Task: estimate the PET-OMat-S (machine-learned potential) result for Zr₅Cu₂Al [I4/mmm, #139].
Answer: bulk modulus 101 GPa

Task: estimate the HSE06 result for HfPdNiGa [F4̄3m, #216] (on the lattice of TiPdNiGa).
Answer: computed band gap 0.00 eV

Q: What does HISS give for B2 ruthenium aluminide [Pm3̄m, #221] (+1.5% shear strain between [001] and [110])?
A: The computed band gap is 0.00 eV.
When unstrained RuAl (Pm-3m) is measured, the band gap is 0 eV (metallic, no gap).

Q: What does r2SCAN give for Ge₂Cd₂STe₃ [P4/mmm, #123]?
A: The density is 6.316 g/cm³, the mean distance to the nearest neighbour is 2.776 Å, the lattice constant a is 4.192 Å, the lattice constant c is 11.74 Å and the mean distance from the Cd site to its 6 nearest neighbours is 2.955 Å.

Q: What does PBEsol give for CoPt7Ge4 [Pm]?
A: The lattice constant a is 5.657 Å, the lattice constant b is 3.999 Å, the lattice constant c is 7.794 Å, the density is 16.15 g/cm³, the mean distance to the nearest neighbour is 2.476 Å and the β of the conventional cell is 90.66 °.

Q: What does MVS give for europium (Eu) [P6₃/mmc, #194]?
A: The magnetic moment is 8.54 μB per atom.

Q: What does r2SCAN give for V4Mn [R-3m]?
A: The density is 6.845 g/cm³, the mean distance to the nearest neighbour is 2.489 Å, the lattice constant a is 4.092 Å, the lattice constant c is 12.98 Å and the mean distance from the Mn site to its 8 nearest neighbours is 2.507 Å.

Q: What does rVV10 give for C₂H₄S₂ [Pna2₁, #33] (at 1.5 GPa)?
A: The volume is 12.1 Å³ per atom.

Q: What does r2SCAN give for In₂AlSe₄ [P4̄2₁m, #113]?
A: The density of states within about 0.4 eV of the Fermi level is 0.289 states/eV per atom and the energy relative to the I-42m order is 44.30 meV/atom.

Q: What does r²SCAN+rVV10 give for Ca₃Ag₂Sn₂Sb₄ [P3̄m1, #164]?
A: The density is 5.462 g/cm³, the mean distance to the nearest neighbour is 2.955 Å, the lattice constant a is 4.590 Å, the lattice constant c is 17.67 Å and the mean distance from the Sb site to its first shell of neighbours is 2.981 Å.

Q: What does r2SCAN give for Ti2WRuN4 [P-6m2]?
A: The density of states within about 0.2 eV of the Fermi level is 0.526 states/eV per atom.

Q: What does PBEsol+DMFT give for Co6SiSb [P4/mmm]?
A: The largest lasting moment of a d shell in the paramagnet is 0.540 μB, the largest instantaneous moment of a d shell is 1.508 μB and the mass enhancement of the quasiparticles is 1.742.

Q: What does r2SCAN give for BaPdLiGa [R3m, #160]?
A: The formation energy is -0.53 eV per atom.

Q: What does rev-vdW-DF2 give for bismuthinite (bismuth sulfide) (-1% uniaxial strain along [001])?
A: The hole mass (harmonic mean over directions) is 1.196 m_e, the energy relative to the unstrained cell is 0.462 meV/atom and the uniaxial stress, positive in tension is -0.560 GPa.

Task: estimate the r2SCAN result for germanium disulfide (GeS₂) [P3₁21, #152].
Answer: elastic Debye temperature 261.3 K
Measurements on GeS2 (amorphous) find a Debye temperature of 170 K (low-temperature limit).

Task: estimate the SOGGA11 result for Hf₂PtSi₂ [C2/m, #12].
Answer: formation energy -0.96 eV per atom